Computed values

Q: What does PBEsol give for CsBeBr3 (space group Cmc21)?
A: The static dielectric constant is 6.

Task: estimate the PBEsol result for AgAl3As2Te2 (space group P-4m2, #115) (ε_biax = -0.8% in the (100) plane) (remark: doubtful).
Answer: static dielectric constant 11

Q: What does PBEsol give for Li2Ca4PNSe2 (space group I4/mmm) (remark: doubtful)?
A: The static dielectric constant is 45.

Task: estimate the PBEsol result for KNaCdO2 (space group C2/m) (remark: doubtful).
Answer: static dielectric constant 10

Task: estimate the PBEsol result for CdB2O4 (space group Cccm, #66).
Answer: static dielectric constant 11

Task: estimate the PBEsol result for CsRb3Se2 (space group P-4m2, #115).
Answer: static dielectric constant 6

Q: What does r2SCAN give for CdN6 (space group C2) (-2.4% uniaxial strain along [100])?
A: The static dielectric constant is 9.

Q: What does r2SCAN give for Rb4K2OTe2 (space group I4/mmm, #139)?
A: The static dielectric constant is 9.

Task: estimate the r2SCAN result for Th4N4I3Br (space group I4mm, #107).
Answer: static dielectric constant 17

Q: What does r2SCAN give for Ti3Pt3Ge2C (space group I-4m2, #119) (remark: doubtful)?
A: The static dielectric constant is 24.

Q: What does r2SCAN give for CsBaIrH6 (space group F-43m, #216)?
A: The static dielectric constant is 9.

Q: What does PBEsol give for Fr2PIBr4 (space group I4mm, #107)?
A: The static dielectric constant is 9.

Task: estimate the r2SCAN result for YGa4AlN6 (space group P3m1, #156).
Answer: static dielectric constant 11

Task: estimate the PBEsol result for CsK4ClI4 (space group Immm).
Answer: static dielectric constant 6

Experiment gives BaWO4 (I41/a) a static permittivity of 8.1 (scheelite, ceramic, at microwave frequency).
Task: estimate the PBEsol result for scheelite-type BaWO4 (space group I41/a).
Answer: static dielectric constant 9

Task: estimate the r2SCAN result for CsRb3HFBr2 (space group Pm, #6).
Answer: static dielectric constant 7

Experiment gives unstrained CuAlSe2 (I-42d) a static permittivity of 8.28 (in the basal plane, polarised infrared reflectivity).
Q: What does PBEsol give for chalcopyrite CuAlSe2 (space group I-42d) (+2% biaxial strain in the (100) plane) (remark: doubtful)?
A: The static dielectric constant is 10.

Task: estimate the PBEsol result for Cs2CuAuCl6 (space group I4/mmm, #139) (remark: doubtful).
Answer: static dielectric constant 18

Task: estimate the PBEsol result for Sr2LuAgF8 (space group I4/mmm).
Answer: static dielectric constant 9

Q: What does LDA give for TaNbCo2Ge2 (space group P-4m2, #115)?
A: The static dielectric constant is 31.

Q: What does LDA give for RbPbIrH6 (space group P3m1)?
A: The static dielectric constant is 24.

Q: What does PBEsol give for Mg2CdZnSeS3 (space group Cm, #8)?
A: The static dielectric constant is 8.

Q: What does r2SCAN give for Na2ZnGeSeS3 (space group Cm) (on the lattice of Na2ZnSnSeS3)?
A: The static dielectric constant is 8.

Q: What does PBEsol give for Ca3BAsO3 (space group P63/mmc)?
A: The static dielectric constant is 14.

Task: estimate the r2SCAN result for M'-type YTaO4.
Answer: static dielectric constant 16

Q: What does r²SCAN+D3(BJ) give for Cs2NaIrCl6 (space group Fm-3m, #225) (under uniaxial strain of -0.8% in the [110] direction)?
A: The static dielectric constant is 6.

Q: What does PBEsol give for MgSnO2 (space group I4mm, #107)?
A: The static dielectric constant is 9.

Q: What does r2SCAN give for SrGe4O9 (space group C2, #5)?
A: The static dielectric constant is 11.

Q: What does r²SCAN+D3(BJ)-ATM give for Rb2PdTeSe (space group Imm2, #44)?
A: The static dielectric constant is 9.

Task: estimate the r2SCAN result for LaCO3F (space group P-62m, #189) (+1.2% [0001]/[11-20] shear strain).
Answer: static dielectric constant 13

Q: What does PBEsol give for NaYRuH6 (space group F-43m, #216)?
A: The static dielectric constant is 12.

Task: estimate the r2SCAN result for Cs2SrPb2Se4 (space group C2/m, #12) (ε_biax = -1% in the (001) plane).
Answer: static dielectric constant 11